Simulation summary

Compound, Symmetry, System, Theory, Remark, Result, experiment
O3-NaRhO2, -, -, DFT (PBEsol), -, volume per atom 10.7 Å³ per atom, volume 10.75 Å³/atom (diffraction)
trigonal ordered Ga0.5Al0.5P, P3m1, -, DFT (PBEsol), -, "lowest zone-center optical phonon frequency (negative if imaginary) 85.78 1/cm; average κL at 300 K 49.07 W/m·K; κL (⊥ c, 300 K) 52.77 W/m·K; κL along the c axis at 300 K 41.66 W/m·K; orientation-averaged phonon thermal conductivity at 300 K for isotopically pure material 50.17 W/m·K", -
GaCu2, I4/mmm, -, PET-MAD-S 1.6 (machine-learned potential), -, volume per atom 12.5 Å³ per atom, -
tetragonal Al2GaN3, I4/mmm, -, r2SCAN meta-GGA, -, "crystal density 5.309 g/cm3; average nearest-neighbor distance ⟨dNN⟩ 2.021 Å; cell parameter a 2.901 Å; lattice parameter c 12.32 Å; ⟨dNN⟩ (Al site, 6-fold coordination) 2.046 Å", -
cubic rhenium trioxide, -, -, PET-OMAD-S (machine-learned potential), without LO-TO splitting, highest Γ-point phonon frequency 710 1/cm, -
hcp ruthenium, P63/mmc, -, PET-OMAD-S (machine-learned potential), -, volume per atom 13.3 Å³ per atom, volume 13.57 Å³/atom (diffraction)
RbBiS2, R-3m, -, DFT-LDA, -, volume per atom 27.5 Å³ per atom, -
wurtzite magnesium selenide, P63mc, -, DFT (PBEsol), -, hole effective mass (harmonic mean over directions) 0.483 mₑ, -
3C-gallium phosphide, -, +1% isotropic strain within the (001) plane, DFT (PBE), -, hole effective mass (harmonic mean over directions) 0.206 mₑ, "unstrained GaP (cubic, F-43m): hole mass 0.6 m_e"
tetragonal Cu2AlInTe4, I-4, -, DFT (PBEsol), -, compression modulus 54 GPa, -
tetragonal Zn2HgSSe2, I-4m2, -, PET-OMat-S (machine-learned potential), -, compression modulus 54 GPa, -
rhombohedral CdPtF6, R-3, -, PBE0@PBE, -, calculated Eg^dir 5.144 eV, -
rocksalt yttrium monosulfide, -, +1.6% isotropic strain within the (001) plane, r2SCAN meta-GGA, -, ab-plane electron-phonon resistivity at 300 K 36.68 μΩ·cm; c-axis electron-phonon resistivity at 300 K 29.75 μΩ·cm; EPC constant λ 0.929; electron mean free path at 300 K 3.092 nm, -
HfWCN, P3m1, -, MACE-MPA-0 (machine-learned potential), -, C44 42.27 GPa; Hill-averaged Poisson ratio 0.324; longitudinal wave speed cL in a polycrystal 4.758 km/s; polycrystalline shear wave velocity 2.430 km/s; θD from the mean sound velocity 362.4 K, -
fcc gold, -, +1.5% isotropic strain within the (110) plane, r2SCAN meta-GGA, -, density of states N(E) averaged over approximately EF ± 0.2 eV 0.271 states/eV per atom; average electron speed at the Fermi level 14.25 10⁵ m/s; Drude plasma energy ħω_p averaged over directions 9.091 eV; ρ × λ (directional average) 8.602 10⁻¹⁶ Ω m²; mean in-plane normal stress in the tension-positive convention 2.151 GPa, unstrained Au (Fm-3m): plasma energy 9.06 eV (Drude fit to measured dielectric function)
rhombohedral Sr3Ga3Si2GeH3, R3, -, PET-OMAD-S (machine-learned potential), -, compression modulus 51 GPa, -
half-Heusler niobium iron antimonide, -, under 12 GPa, DFT (PBEsol), -, cell parameter a 5.776 Å; crystal density 9.322 g/cm3; average nearest-neighbor distance ⟨dNN⟩ 2.501 Å; shortest center-to-vertex distance in the Sb coordination polyhedron 2.501 Å; d_max from Sb to its first coordination shell 2.501 Å; volume strain εV -5.559 %, "NbFeSb (half-Heusler, F-43m) at ambient pressure: a = 5.95 Å"
NiAs-type nickel antimonide, -, -, DFT (PBEsol), -, cell parameter a 3.914 Å; lattice parameter c 5.075 Å; crystal density 8.900 g/cm3; average nearest-neighbor distance ⟨dNN⟩ 2.565 Å, "a = 3.92 Å (NiAs type), density 8.23 g/cm³ (hexagonal)"
cubic ordered K0.75Li0.25F, Pm-3m, -, DFT-LDA, doubtful: the cell and its end members may not have kept one structure, mixing energy relative to LiF and KF in the Fm-3m structure 173.7 meV/atom, -
rock-salt MgS, Fm-3m, at 15 GPa, revTPSS, -, effective mass of electrons 0.35 mₑ, -
L11 NiCu, -, -, WC, -, volume per atom 10.8 Å³ per atom, -
hexagonal CaScGeH, P-6m2, -, DFT (PBEsol), -, crystal density 3.506 g/cm3; average nearest-neighbor distance ⟨dNN⟩ 2.366 Å; cell parameter a 4.521 Å; lattice parameter c 4.247 Å; d_avg (Sc site to first-shell neighbours) 2.123 Å, -
tetragonal TaMo, P4/nmm, -, DFT (PBE), -, density of states N(E) averaged over approximately EF ± 0.2 eV 0.608 states/eV per atom; average electron speed at the Fermi level 7.057 10⁵ m/s, -
orthorhombic NaLi5S3, Imm2, -, WC, -, hole effective mass (harmonic mean over directions) 0.777 mₑ, -
zincblende cadmium selenide, -, -, DFT (PBEsol), -, cell parameter a 6.090 Å; crystal density 5.628 g/cm3; average nearest-neighbor distance ⟨dNN⟩ 2.637 Å; shortest center-to-vertex distance in the Cd coordination polyhedron 2.637 Å; d_max from Cd to its first coordination shell 2.637 Å, "a = 6.077 Å (zinc blende), density 5.66 g/cm³ (zinc blende)"
antifluorite lithium telluride, -, +1.2% axial strain in the [111] direction, DFT (PBE), -, volume per atom 23.3 Å³ per atom, unstrained Li2Te (Fm-3m): volume 22.93 Å³/atom (diffraction)
tetragonal platinum(II) sulfide (PtS), P42/mmc, -, DFT (PBEsol), without LO-TO splitting, highest Γ-point phonon frequency 476 1/cm, -
famatinite Cu3SbS4, I-42m, +0.75% shear strain between [110] and [001], DFT (PBEsol), -, average nearest-neighbor distance ⟨dNN⟩ 2.285 Å; shortest center-to-vertex distance in the Cu coordination polyhedron 2.259 Å; d_max from Cu to its first coordination shell 2.264 Å, -
antifluorite magnesium stannide, -, -, SCAN, without LO-TO splitting, highest Γ-point phonon frequency 221 1/cm, "highest zone-centre phonon 221 cm⁻¹ (antifluorite, ceramic, 300 K, Raman spectroscopy)"
rutile GeO2, P42/mnm, +4.5% biaxial strain in the (100) plane, DFT-LDA, -, calculated Eg^dir 0.951 eV, "unstrained GeO2 (rutile, P42/mnm): band gap 4.68 eV"
Ga2PAs, P-4m2, -, r2SCAN meta-GGA, -, calculated energy band gap 1.61 eV, "Ga2PAs (alloy, F-43m): band gap 2.0 eV (300 K)"
CrB-type calcium monosilicide, -, -, BLYP, -, density of states N(E) averaged over approximately EF ± 0.2 eV 0.409 states/eV per atom, -